Simulation summary

hexagonal AgHgIn6 in P-6m2, hexagonal, (0001) in-plane biaxial strain of -1% by DFT (PBEsol) => volume 24 Å³ per atom
trigonal CrMoN2 in P-3m1, trigonal, (11-20) in-plane biaxial strain of -0.75% by DFT (PBE) (remark: doubtful) => density of states within about 0.2 eV of the Fermi level 0.673 states/eV per atom, mean Fermi velocity 4.389 10⁵ m/s, energy relative to the unstrained cell 2.518 meV/atom, mean in-plane stress, positive in tension -5.824 GPa
Ga4TeSeS2 in Pm by PET-OMat-S (machine-learned potential) => shear modulus (Hill average) 13.20 GPa, Young's modulus (Hill average) 34.65 GPa, Poisson's ratio (Hill average) 0.312, longitudinal speed of sound in a polycrystal 3.387 km/s, transverse speed of sound in a polycrystal 1.770 km/s, elastic Debye temperature 196.3 K
rock salt GeTe by MS2 => formation energy -0.1 eV per atom [experiment: GeTe (R3m): formation enthalpy -33.5 kJ/mol, or -0.174 eV/atom]
PbSe, isolated sheet by LAK => computed band gap 1.8 eV
monoclinic HfZr2N3 in P2/m, monoclinic by DFT (PBE) => density of states within about 0.4 eV of the Fermi level 0.310 states/eV per atom, energy relative to the P21/m order 3.489 meV/atom
hexagonal MoWS4 in P-6m2, hexagonal by hybrid DFT (HSE06) => computed smallest direct gap 2.006 eV [experiment: MoWS4 (alloy, P63/mmc): smallest direct gap 1.85 eV (photoluminescence)]
Hf2TiSiO8 in I-4m2, +1.2% uniaxial strain along [110] by DFT (PBEsol) => lattice constant a 6.664 Å, lattice constant c 6.134 Å, density 6.840 g/cm³, mean distance to the nearest neighbour 1.778 Å, longest distance from Hf to its first shell of neighbours 2.328 Å, mean transverse strain -0.441 %